Crystal; Symmetry; Case; Method; Remark; Result; measured
Au3Al; I4/mmm, no. 139; on the lattice of Pd3Al; DFT-r2SCAN; -; "589 nm reflectivity 68.04 %; refractive index n (λ = 589 nm) 1.227; k at 589 nm 3.225; refractive index n (λ = 193 nm) 1.582; k at 193 nm 1.386"; -
LiLa2FeO6; R-3, no. 148; -1.5% uniaxial strain along [0001]; WC; not the ground state; theoretical band gap 0.64 eV; -
Ba2CoZnO2S2; P3m1, no. 156; -; DFT-PBEsol; -; "E_onset (α = 10 μm⁻¹) 2.702 eV; 589 nm reflectivity 17.45 %; refractive index n (λ = 589 nm) 2.419; k at 589 nm 0.179; refractive index n (λ = 193 nm) 2.386; k at 193 nm 1.347"; -
NiOF3; C2/m, no. 12; -2.4% uniaxial strain along [010], other dimensions held; r2SCAN+rVV10; doubtful; net magnetization 0.40 Bohr magnetons per atom; -
Zr2AgNi3In2; P-4m2, no. 115; +1.5% uniaxial strain along [001]; PET-OMat-S (machine-learned potential); -; "strain energy 0.644 meV per atom; applied uniaxial stress (σ > 0 for tension) 0.792 GPa"; -
AgH2OCl; Pmma, no. 51; -; DFT-r2SCAN; -; formation energy per atom -0.82 eV atom⁻¹; -
HfNbCPb; P-3m1, no. 164; -; DFT-PBEsol; -; theoretical band gap 0.00 eV; -
BaSiO3; R-3m; -0.75% biaxial strain in the (0001) plane; rigid-ion Morse (force field); -; mean atomic volume 12.2 A^3/atom; -
MnRuSi2; P21, no. 4; on the lattice of MnFeSi2; DFT-r2SCAN; -; theoretical band gap 0.00 eV; -
Ag2SbScSe4; Ama2, no. 40; on the lattice of Ag2SbGaSe4; DFT-PBEsol; -; theoretical band gap 0.19 eV; -
Nb4Mo3Ni2; P-3m1, no. 164; -0.75% uniaxial strain along [1-100]; DFT-PBEsol; -; mean atomic volume 15.3 A^3/atom; -
Y2TiPd6; P6/mmm, no. 191; -; DFT-HSE06; doubtful; "DOS within ~0.2 eV of E_F 0.476 states/eV per atom; largest local spin magnetic moment μ_spin 1.121 Bohr magnetons"; -
Sc4In2AlN7; I4mm, no. 107; -; revTPSS; doubtful: it includes the strain energy of another functional's geometry; formation energy per atom -1.19 eV atom⁻¹; -
Np2S5; P42/nmc, no. 137; -; PET-OMat-S (machine-learned potential); -; formation energy per atom -1.13 eV atom⁻¹; -
Cd4SnS3Te2; R3m, no. 160; -; DFT-HSE06; -; DOS within ~0.2 eV of E_F 0.110 states/eV per atom; -
WC; I41/amd, no. 141; -; DFT-PBEsol; -; formation energy per atom 0.34 eV atom⁻¹; WC (P-6m2): formation enthalpy -38 kJ/mol (298 K)
1T-GeS2; P-3m1; -; DFT (LDA); -; mean atomic volume 18.8 A^3/atom; GeS2 (I-42d): volume 22.88 Å³/atom (diffraction)
Co3RuAg6Cu6; Pm, no. 6; +1% uniaxial strain along [100]; DFT-r2SCAN; -; "DOS within ~0.4 eV of E_F 0.484 states/eV per atom; degree of spin polarisation around E_F -29.82 %; largest local spin magnetic moment μ_spin 2.059 Bohr magnetons; strain energy 0.483 meV per atom; applied uniaxial stress (σ > 0 for tension) 1.318 GPa"; -
PbGeSi4N8; Pm; -; HSE06@PBE; -; theoretical band gap 2.96 eV; -
KLaNb2O6; I-42m; -; LAK; -; DOS within ~0.2 eV of E_F 0.298 states/eV per atom; -
Cr5Ga2C3; R-3m; at 8 GPa; DFT-r2SCAN; -; "length of lattice vector a 2.834 angstrom; lattice constant c 43.73 angstrom; volumetric mass density 7.132 g/cm³; average nearest-neighbor distance 2.071 angstrom; shortest bond length from C to its first coordination sphere 1.918 angstrom; maximum first-shell bond length around carbon 2.033 angstrom"; -
Nb4O5; P42/nmc, no. 137; -2.4% biaxial strain in the (110) plane; DFT-PBEsol; -; mean atomic volume 11.3 A^3/atom; unstrained Nb4O5 (P42/nmc): volume 11.83 Å³/atom (diffraction)
HfW2S8; P-3m1, no. 164; -; vdW-DF2; -; formation energy per atom -0.82 eV atom⁻¹; -
NaLi3PtO4; Cm, no. 8; Cm order with 58% unlike pairs; MACE-MPA-0 (machine-learned potential); -; mean atomic volume 12.0 A^3/atom; -
Ni7PtSn8; P-3m1; -1.5% uniaxial strain along [1-100]; DFT-HSE06; -; theoretical band gap 0.00 eV; -
B2AsN; R3m; -; DFT-HSE06; doubtful; theoretical band gap 0.29 eV; -
Ba2Ag2ZnO2Se2; I4/mmm, no. 139; -; DFT-r2SCAN; -; mean atomic volume 20.1 A^3/atom; -
NiAu4Cu3; Pmmm, no. 47; -; DFT-PBEsol; -; DOS within ~0.2 eV of E_F 0.431 states/eV per atom; -
Co2Pd2Ni3; R3m, no. 160; -; EAM (force field); without LO-TO splitting; ω_max(Γ) 303 cm^-1; -
Ta3Mo5; Imm2, no. 44; -; DFT-HSE06; -; mean atomic volume 16.3 A^3/atom; -
Fe6AlSn; P4/mmm; -; DFT-r2SCAN; doubtful: it includes the strain energy of another functional's geometry; formation energy per atom 0.03 eV atom⁻¹; -
Cu6GeWSe8; F-43m; -; PET-OMAD-S (machine-learned potential); -; min. optical phonon freq. at Γ (imag. as negative) 41.62 cm^-1; -